At the DFT-LDA level, Cu1 Sc1 Sn1 (F-43m) shows a mean density of states in a window of roughly ±0.2 eV centred on EF of 0.180 states/eV per atom and a Fermi velocity averaged over the Fermi surface of 4.008 10⁵ m/s.

According to DFT-LDA, hexagonal graphite (C) ((0001) biaxial strain, ε = -0.5%) has a cell volume per atom of 8.2 Å^3/atom. When unstrained C (P63/mmc) is measured, the volume is 8.82 Å³/atom (diffraction).

At the GGA-PBEsol level, galena (PbS) (Fm-3m) shows a calculated lowest direct bandgap of 0.199 eV. When it is measured, the smallest direct gap is 0.41 eV (rocksalt, 300 K, direct).

According to PET-OMat-S (machine-learned potential), antifluorite Na2Te (uniaxial [001] strain of -3%) has a strain energy Es of 2.228 meV atom⁻¹ and an axial stress under uniaxial loading (tensile positive) of -0.765 GPa.

At the GGA-PBEsol level, Au1 Ga1 (P213) shows a crystal density of 12.63 g/cm³, an average nearest-neighbor distance of 2.646 Å, a cell parameter a of 5.196 Å and a mean distance d_avg of the 13 nearest atoms from the Au site of 3.027 Å.

At the GGA-PBEsol level, L12 Ag3In (biaxially strained by -1.5% in the (001) plane, cell otherwise fixed) shows a calculated energy band gap of 0.00 eV.

At the GGA-PBEsol level, Al2 As1 Ga1 Sb2 (I-4m2) shows a second-order elastic constant C13 of 43.39 GPa, a second-order elastic constant C33 of 85.88 GPa, a second-order elastic constant C44 of 41.01 GPa, an isotropic Poisson ratio (VRH) of 0.266, an empirically predicted hardness HV of 4.905 GPa and a polycrystalline P-wave velocity of 4.724 km/s.

At the GGA-PBEsol level, bcc Rb shows a mean density of states in a window of roughly ±0.4 eV centred on EF of 0.899 states/eV per atom, a shear modulus (VRH average) of 0.82 GPa, a Young's modulus (Voigt–Reuss–Hill average) of 2.24 GPa, a second-order elastic constant C11 of 3.24 GPa, a second-order elastic constant C12 of 2.82 GPa and a second-order elastic constant C44 of 1.83 GPa. Measurements on Rb (Im-3m) find a shear modulus of 0.91 GPa (bcc, 298 K), a Young's modulus of 2.35 GPa (bcc), a C11 of 3 GPa (bcc, 298 K), a C12 of 2.44 GPa (single crystal, 298 K) and a C44 of 1.71 GPa (cubic, single crystal, 170 K).

At the GGA-PBEsol level, pyrite-type PtAs2 shows a shear modulus (VRH average) of 92.19 GPa, a Young's modulus (Voigt–Reuss–Hill average) of 231.2 GPa, a second-order elastic constant C11 of 326.2 GPa, a second-order elastic constant C12 of 71.77 GPa and a second-order elastic constant C44 of 74.16 GPa.

According to PET-OMAD-S (machine-learned potential), half-Heusler HfNiSn (F-43m) has a polycrystalline P-wave velocity of 4.492 km/s, a transverse sound velocity vt of the polycrystalline aggregate of 2.558 km/s and a θD from elastic constants of 320.7 K.

According to GGA-PBEsol, otavite (CdCO3) (R-3c) (+1.5% strain along the [0001] axis, no transverse cell relaxation) has an average nearest-neighbor distance of 1.496 Å, a shortest Cd–neighbor distance in the first coordination shell of 2.307 Å and a longest Cd bond length in the first coordination shell of 2.307 Å.

At the r²SCAN level, NiCuAl2 (P4/mmm) (on the lattice of RuCuAl2) shows a 300 K lattice-scattering resistivity in the basal plane of 8.041 μΩ cm, a ρc (phonon-limited, 300 K) of 8.815 μΩ cm, an electron-phonon mass enhancement parameter λ of 0.329 and an average distance an electron travels between collisions at 300 K of 15.31 nm.